Simulation summary

crystal, space group, expt., theory, result
Np3Rh4Ge4, Immm, -, DFT-r2SCAN, calculated band gap 0.00 eV
potassium sodium lanthanum antimonide K2NaLaSb2, "P-4m2, tetragonal", -, DFT-r2SCAN, net magnetization 0.00 μB per atom
LiInSn2 intermetallic, "P212121, orthorhombic", -, DFT-r2SCAN, V/N 29.4 Å³/atom
Ba2SbI, Fm-3m, -, diffusion Monte Carlo on cohesion (with LDA's fixed nodes), cohesive energy E_coh from diffusion quantum Monte Carlo 3.56 eV atom⁻¹
magnesium indium telluride MgIn2Te4, "I-4, tetragonal", -, DFT-PBE, calculated min. direct gap 1.17 eV
sodium vanadium oxide Na2V4O9, "P4/n, tetragonal", -, r²SCAN+U+rVV10, largest local moment 0.69 μB; saturation magnetisation μ_0M_s 0.00 T; energy gain of the FM state over the most stable alternative spin configuration -6 meV per magnetic atom
Eu2TeF2, "I4/mmm, tetragonal", -, DFT-r2SCAN, net magnetization 2.80 μB per atom
BaTiS3, P63mc, BaTiS3 (P63/mmc): volume 22.92 Å³/atom (diffraction), r²SCAN+rVV10, V/N 22.9 Å³/atom